Within LDA, SnSi3O8 (C2) (under biaxial strain of +3% in the (001) plane) (remark: doubtful: the cell's symmetry or starting geometry may have kept it from a lower structure) is found to have a calculated smallest direct gap of 3.463 eV.

RbSeO2F (P21/m) was studied in HSE03, where its calculated smallest direct gap equals 4.931 eV.

Within Hartree-Fock, CaSe2 (C2/c) is found to have a calculated smallest direct gap of 7.784 eV.

thortveitite (scandium disilicate) (C2/m) (external pressure of 10 GPa) was studied in evGW0@r2SCAN, where its calculated smallest direct gap equals 8.184 eV and its median energy of the optical transitions equals 14.24 eV.

Within GW (G₀W₀@PBE), B2 lithium chloride is found to have a calculated smallest direct gap of 7.367 eV. In experiments on LiCl (Fm-3m), the band gap is 9.4 eV.

Zn2Pb3S3Se2 (R-3m) was studied in HSE06, where its calculated smallest direct gap equals 1.023 eV and its median energy of the optical transitions equals 3.670 eV.

Within PBEsol+D3(BJ), C4H4N8 (P21/c) is found to have a calculated smallest direct gap of 2.277 eV.

Within DD-r2SCANH, Te2SeSO8 (Cm) is found to have a calculated smallest direct gap of 5.301 eV.